Simulation summary

Compound & Symmetry & Case & Theory & Remark & Result & measured \\
\hline
ordered MgS$_{0.5}$Se$_{0.5}$ (110) surface & P4/mmm, No. 123 & 5.3-Å-thick slab & LDA & doubtful: it includes the strain energy of another functional's geometry & E$_{surf}$ 0.52 J/m² & - \\
BN & Fmm2, No. 42 & - & rev-vdW-DF2 & - & reciprocal of the direction-averaged inverse hole effective mass 0.925 m₀ & - \\
WS$_{3}$ & P4/ncc, No. 130 & ultrathin sheet, 1L & SCAN & - & E$_{vac}$ − E$_{VBM}$ 6.04 eV & - \\
In$_{3}$P$_{2}$As (11$\bar{2}$0) surface & P3m1, No. 156 & 8.5-Å-thick slab & PBE+D3(BJ) & - & calculated direct gap E$_{g}$,dir 1.298 eV & - \\
RbF & Fm$\bar{3}$m, No. 225 & - & HSE06@PBE & - & calculated E$_{g}$ 8.08 eV & band gap 10.3 eV (NaCl structure) \\
HfSnO$_{4}$ (101) surface & I4$_{1}$/amd, No. 141 & 9.7-Å-thick slab & PBE & - & mean nearest-neighbour (NN) spacing 1.974 Å; vertical distance between the film's topmost and bottommost nuclei 8.336 Å; closest atom–atom distance 1.912 Å & - \\
Ni$_{2}$InSb (100) surface & Pmn2$_{1}$, No. 31 & 3.8-Å-thick slab & PBE & - & E$_{surf}$ 0.83 J/m² & - \\
Hf$_{2}$ZrS$_{2}$Se$_{4}$ & Cm, No. 8 & - & r2SCAN+D3(BJ) & - & E$_{form}$ -1.67 eV per atom & - \\
CoNiGeSi (001) surface & P2$_{1}$, No. 4 & 4.6-Å-thick slab & PBEsol & - & electronic density of states near the Fermi level (within about 0.2 eV) 0.769 states/eV per atom & - \\
pyrite-type NiS$_{2}$ (110) surface & - & 7.8-Å-thick slab & PET-OMat-S (machine-learned potential) & - & E$_{surf}$ 0.52 J/m² & - \\
bcc In (110) surface & - & 21.5-Å-thick slab & PBEsol & - & calculated E$_{g}$ 0.00 eV & bulk In (I4/mmm): band gap 0 eV (a metal, no gap) \\
Ti$_{2}$HfCN$_{2}$ & I4/mmm, No. 139 & - & PET-MAD-S 1.6 (machine-learned potential) & - & E$_{form}$ -1.66 eV per atom & - \\
W$_{6}$Mo & P$\bar{1}$, No. 2 & - & r2SCAN & - & unit-cell edge length a 2.742 Å; b-axis length 4.481 Å; c 9.364 Å; calculated density 17.92 g/cm3; mean nearest-neighbour (NN) spacing 2.738 Å; average bond length from Mo to its 8 closest atoms 2.740 Å & - \\
rock-salt LaSe & - & substitutional P on the Se site, substituted fraction x = 1/16 & PBE & - & unit-cell edge length a 6.101 Å; mean dopant-site bond length (CN = 6) 2.957 Å; change in cell volume per atom -0.145 % & - \\
ordered Mg$_{0.75}$Zn$_{0.25}$O & Pm$\bar{3}$m, No. 221 & substitutional S on the O site (next to 6 Mg), substituted fraction x = 1/16 & MACE-MPA-0 (machine-learned potential) & - & substitutional energy 4.97 eV & - \\
TiSiC2 & R3m & Sb substituting for Si, 1 in 7 & r2SCAN & doubtful: the moment doesn't fit the electron count, so bands are partly filled on this k-mesh & total spin magnetic moment of the cell 0.558 Bohr magnetons; maximum spin magnetic moment on a single atom 0.044 Bohr magnetons & - \\
ZnInAlS$_{4}$ & R3m, No. 160 & neutral Al-on-Zn antisite defect, 28-atom simulation cell, with respect to the elemental phases & PBE+D3 & doubtful: it includes the strain energy of another functional's geometry & formation energy -0.20 eV & - \\
Li6Ta2NbO6 & P-31m & - & SCAN & doubtful: it includes the strain energy of another functional's geometry & ΔE$_{mix}$ vs. P$\bar{3}$m1 Li$_{2}$TaO$_{2}$ and P$\bar{3}$m1 Li$_{2}$NbO$_{2}$ -1.993 meV atom⁻¹ & - \\
Mn2NiZn & P4/mmm & (110) surface, 6.1 Å film & PBE & - & calculated E$_{g}$ 0.00 eV & - \\
Pb$_{3}$CdSn$_{2}$Te$_{4}$Se$_{2}$ & Cmmm, No. 65 & - & r2SCAN & doubtful: it includes the strain energy of another functional's geometry & ΔE$_{mix}$ vs. Cmmm Pb$_{3}$CdSn$_{2}$Te$_{6}$ and Cmmm Pb$_{3}$CdSn$_{2}$Se$_{6}$ 31.07 meV atom⁻¹ & - \\
rutile SnO2 & P42/mnm & (001) surface, 6.5 Å film & PBE & - & E$_{vac}$ − E$_{VBM}$ 6.90 eV & SnO2 (rutile, P42/mnm): ionisation energy 8.5 eV \\
Si7Ge & Cm & In substituting for Ge, 1 in 4 & WC & doubtful: it includes the strain energy of another functional's geometry & substitutional energy 1.16 eV & - \\
L12 Ni$_{3}$Fe & Pm$\bar{3}$m, No. 221 & neutral interstitial H atom, supercell of 32 atoms, under nickel-rich conditions & PET-OMat-S (machine-learned potential) & - & formation energy 0.11 eV & - \\
kotulskite (PdTe) & - & - & r2SCAN+rVV10 & - & electronic density of states near the Fermi level (within about 0.4 eV) 0.493 states/eV per atom & - \\